1. TeAsBr in P3m1: HSE06+D3(BJ) volume 26.8 Å³ per atom
2. 1T-platinum ditelluride: rev-vdW-DF2 volume 25.1 Å³ per atom [observed: volume 24.43 Å³/atom (diffraction)]
3. Cu3Au-type Ir3Ti: PET-MAD-S 1.6 (machine-learned potential) volume 14.3 Å³ per atom [observed: volume 14.36 Å³/atom (diffraction)]
4. Bi2Si2O7 in C2/m, at 6 GPa: DFT (PBEsol) volume 12.9 Å³ per atom
5. SnLi2MgSSe3 in Cm: BEEF-vdW volume 25.3 Å³ per atom
6. CuPdSb2 in P-3m1: vdW-DF2 volume 23.2 Å³ per atom
7. In3NO3 in R-3m: PET-OMAD-S (machine-learned potential) volume 13.7 Å³ per atom
8. ZnYNS in R-3m: HSE06+D3(BJ) volume 16.7 Å³ per atom
9. TiMoPd in P4/nmm: DFT (PBEsol) volume 15.1 Å³ per atom
10. Sc2SbSe in R-3m: HSE06 hybrid DFT volume 22.6 Å³ per atom
11. V8Pd in I4/mmm, at 4.5 GPa: PET-OMAD-S (machine-learned potential) volume 12.8 Å³ per atom
12. rock-salt aluminum arsenide in Fm-3m: WC volume 18.2 Å³ per atom [observed: AlAs (F-43m): volume 22.67 Å³/atom (diffraction)]
13. IrLaMgGe2 in I-4m2: r2SCAN meta-GGA volume 19.7 Å³ per atom
14. AuPtTi2 in P4/mmm: MS-PBEl volume 15.7 Å³ per atom
15. Pb3SnF4Br4 in Cm: optB88-vdW (remark: doubtful: the cells may differ in a second way, such as a distortion that only some of them made, so their differences needn't come from the stated change) volume 28.1 Å³ per atom
16. SnTaBa2O6 in Fm-3m: r2SCAN meta-GGA volume 15.0 Å³ per atom
17. Ba4TeSeH4 in Cmmm: DFT (PBEsol) volume 24.5 Å³ per atom
18. ScSb3Se2Te4 in Pm: HSE06+D3(BJ) volume 28.3 Å³ per atom
19. RhBa4AsBr2 in P2/m: PET-MAD-S 1.6 (machine-learned potential) volume 36.7 Å³ per atom
20. InP (indium phosphide): GFN1-xTB (tight binding) volume 26.7 Å³ per atom [observed: volume 25.27 Å³/atom (diffraction)]
21. Pd3Na2 in Immm: r2SCAN meta-GGA volume 20.3 Å³ per atom
22. ordered Mg0.5Zn0.5O in P-3m1, uniaxial strain ε = +1% along [0001]: DFT (PBEsol) volume 9.6 Å³ per atom
23. SnPb3MgS5 in R3m: HSE06 hybrid DFT volume 24.3 Å³ per atom
24. AlGaInN3 in P3m1, under biaxial strain of -3% in the (11-20) plane: PET-OMat-S (machine-learned potential) volume 12.2 Å³ per atom
25. TaBa2O4 in I4/mmm, under 6 GPa pressure: r²SCAN+D3(BJ) volume 15.2 Å³ per atom
26. V2SiMoC4 in P3m1, under biaxial strain of -1% in the (0001) plane: PET-MAD-S 1.6 (machine-learned potential) volume 11.3 Å³ per atom
27. HfCd3Mg3O8 in C2/m: r2SCAN meta-GGA volume 12.3 Å³ per atom
28. SiPtO4 in P2/m: r2SCAN meta-GGA (remark: doubtful) volume 9.4 Å³ per atom
29. In6NP2As3 in P3m1, +1% biaxial strain in the (0001) plane: r²SCAN+D3(BJ)-ATM volume 25.4 Å³ per atom
30. Sc2Ca2O5 in P4/mmm: B3LYP volume 13.9 Å³ per atom
31. ordered Hg0.75Zn0.25Te in Amm2: DFT-LDA volume 32.2 Å³ per atom
32. Ga3Tl2P3S3 in Pm: r2SCAN meta-GGA volume 23.7 Å³ per atom